First-principles data

Within r2SCAN meta-GGA, FeGa₃ (P4₂/mnm, tetragonal) is found to have a volume of 15.5 Å³ per atom. In the lab, it shows a volume of 16.07 Å³/atom (diffraction).
Within HSE06 hybrid DFT, Mg₂AsP₃ (C2, monoclinic) is found to have a volume of 22.1 Å³ per atom.
alpha-Ta₂C (P3̄m1, trigonal) was studied in SevenNet-l3i5 (machine-learned potential), where its volume equals 14.0 Å³ per atom. Measurements on it find a volume of 13.77 Å³/atom (293 K, diffraction).
Within DFT (PBEsol), CsLaSe₂O₈ (P3̄m1, trigonal) is found to have a volume of 21.5 Å³ per atom.
HfRuCuSi₂ (I4̄m2, tetragonal) was studied in r2SCAN+rVV10, where its volume equals 14.4 Å³ per atom.
Within rev-vdW-DF2, HfZr2S6 (P-31m) is found to have a volume of 22.2 Å³ per atom.
InGaN2 (P-4m2) (+2% biaxial strain in the (100) plane) was studied in r2SCAN meta-GGA, where its volume equals 13.8 Å³ per atom.
Within r2SCAN meta-GGA, Ag₂AlSn (P4/mmm, tetragonal) is found to have a volume of 19.0 Å³ per atom.